First-principles data

PET-MAD-S 1.6 (machine-learned potential) gives rhombohedral YZrP2 in No. 166 a c44 of 85.06 GPa, a Poisson's ratio (Voigt–Reuss–Hill average) of 0.260, a polycrystalline P-wave velocity of 6.038 km/s, a transverse elastic wave velocity in the polycrystal of 3.439 km/s and an elastic Debye temperature θ_D of 415.3 K.
PET-OMAD-S (machine-learned potential) gives CaAl2P2 in R-3m a lowest Γ-point phonon frequency excluding acoustic modes (imaginary reported as negative) of 119.5 cm-1, an average κ_L at 300 K of 15.88 W m⁻¹ K⁻¹, a lattice thermal conductivity κ_⊥ (normal to c) at 300 K of 17.00 W m⁻¹ K⁻¹, a κ_ph ∥ c at 300 K of 13.64 W m⁻¹ K⁻¹ and an isotopically pure lattice thermal conductivity κ_pure at 300 K, averaged over x, y and z of 16.10 W m⁻¹ K⁻¹.
GGA-PBEsol gives tetragonal MgCaTe2 in No. 123 a bulk modulus B_0 of 44 GPa.
r²SCAN gives Cd2AgAlTe4 in I-42m (on the lattice of Mg2AgAlTe4) an average nearest-neighbor distance ⟨d_NN⟩ of 2.688 Å and an average distance from the Cd site to its 4 nearest neighbors of 2.813 Å.
HISS gives pyrite-type TiO2 in No. 205 a calculated E_gap of 3.69 eV. Experiment gives TiO2 (phase not stated) a band gap of 3.2 eV (pure).
MACE-MPA-0 (machine-learned potential) gives cubic AgCoZnGa in No. 216 a formation enthalpy of 0.04 eV per atom.
HSE gives cubic YRhPtZn in No. 216 a density of states N(E) averaged over approximately E_F ± 0.2 eV of 0.396 states/eV per atom and an average band velocity magnitude at E_F of 4.803 10⁵ m/s.
PBEsol+D3(BJ) gives orthorhombic BaSrCuAs2 in No. 36 a calculated E_gap of 0.00 eV.
SCAN predicts that cubic MgCd3 in No. 221 has a mean atomic volume of 20.5 Å3/atom. In experiments on MgCd3 (P63/mmc), the volume is 21.22 Å³/atom (diffraction).
CAM-B3LYP gives monoclinic Cd5ZnSeS3Te2 in No. 8 a calculated E_gap of 3.76 eV.
PET-MAD-S 1.6 (machine-learned potential) predicts that tetragonal Hf2GaSb3 in No. 115 (at 6 GPa) has a mean atomic volume of 20.9 Å3/atom.
r²SCAN predicts that rhombohedral HfMn3CuZn in No. 160 has a mean atomic volume of 12.9 Å3/atom.
OFR2 predicts that orthorhombic CaSc2O4 in No. 63 (remark: doubtful: it includes the strain energy of another functional's geometry) has a formation enthalpy of -3.50 eV per atom.
HSEsol gives Ta2Ge in I4/mmm (on the lattice of Ta2Sn) a lowest Γ-point phonon frequency excluding acoustic modes (imaginary reported as negative) of 136.0 cm-1.
GAM gives tetragonal AlHf4N4 in No. 87 (at 8 GPa) a density of states N(E) averaged over approximately E_F ± 0.2 eV of 0.447 states/eV per atom.
r²SCAN predicts that monoclinic ZrTiGeSi3 in No. 5 has a unit-cell parameter a of 4.999 Å, a unit-cell edge length b of 8.589 Å, a lattice constant c of 5.065 Å, a mass density of 5.193 g cm⁻³, an average nearest-neighbor distance ⟨d_NN⟩ of 2.615 Å and an average nearest-neighbor distance around Zr (CN = 10) of 2.789 Å.
r²SCAN predicts that LaAlS2 in P21/m has an average nearest-neighbor distance for sulfur atoms of 2.434 Å.
LDA predicts that HfPtZn2 in F-43m has a mean atomic volume of 15.2 Å3/atom.
B3PW91 gives half-Heusler HfPtGe (+2.4% biaxial strain in the (111) plane, other dimensions held) a calculated E_gap of 1.75 eV.
GLLB-SC predicts that tetragonal SrBaZnN2 in No. 107 (remark: doubtful) has an electron effective mass of 0.44 mₑ.
r2SCAN+rVV10 gives Hf2RuSi2 in Immm a mean atomic volume of 16.1 Å3/atom.
rMS-RPBEl gives hexagonal SrPdP in No. 187 a density of states N(E) averaged over approximately E_F ± 0.2 eV of 0.394 states/eV per atom and an average band velocity magnitude at E_F of 6.749 10⁵ m/s.
HISS gives rhombohedral In4N2PAs in No. 160 a mean atomic volume of 20.4 Å3/atom.
MS2 gives tetragonal CaZn2Ag2 in No. 139 (remark: doubtful: it includes the strain energy of another functional's geometry) a formation enthalpy of -0.17 eV per atom.
HSE predicts that tetragonal Ta2CuAl in No. 139 has a lowest Γ-point phonon frequency excluding acoustic modes (imaginary reported as negative) of 107.6 cm-1.
GGA-PBEsol predicts that trigonal SnMoS3Te in No. 156 has a calculated E_gap of 0.00 eV.
GGA-PBEsol gives tetragonal Cs2MgSnTe4 in No. 121 a calculated E_gap of 1.01 eV.
HSE gives AuSn in P6/mmm (on the lattice of CuSn) a calculated E_gap of 0.00 eV. Experiment gives unstrained AuSn (B8_1, P63/mmc) a band gap of 0 eV (a metal, no gap).
RPA@r2SCAN predicts that YSnN2 in R-3m has a formation enthalpy of -0.51 eV per atom.
HSE gives cubic Cs2KIrH6 in No. 225 a mean atomic volume of 17.4 Å3/atom.
PET-OMAD-S (machine-learned potential) predicts that triclinic CuAgIn2S2Se2 in No. 1 has a bulk modulus B_0 of 60 GPa.
vdW-DF predicts that rhombohedral BaSrAsBr in No. 160 (remark: without LO-TO splitting) has an ω_max(Γ) of 158 cm-1.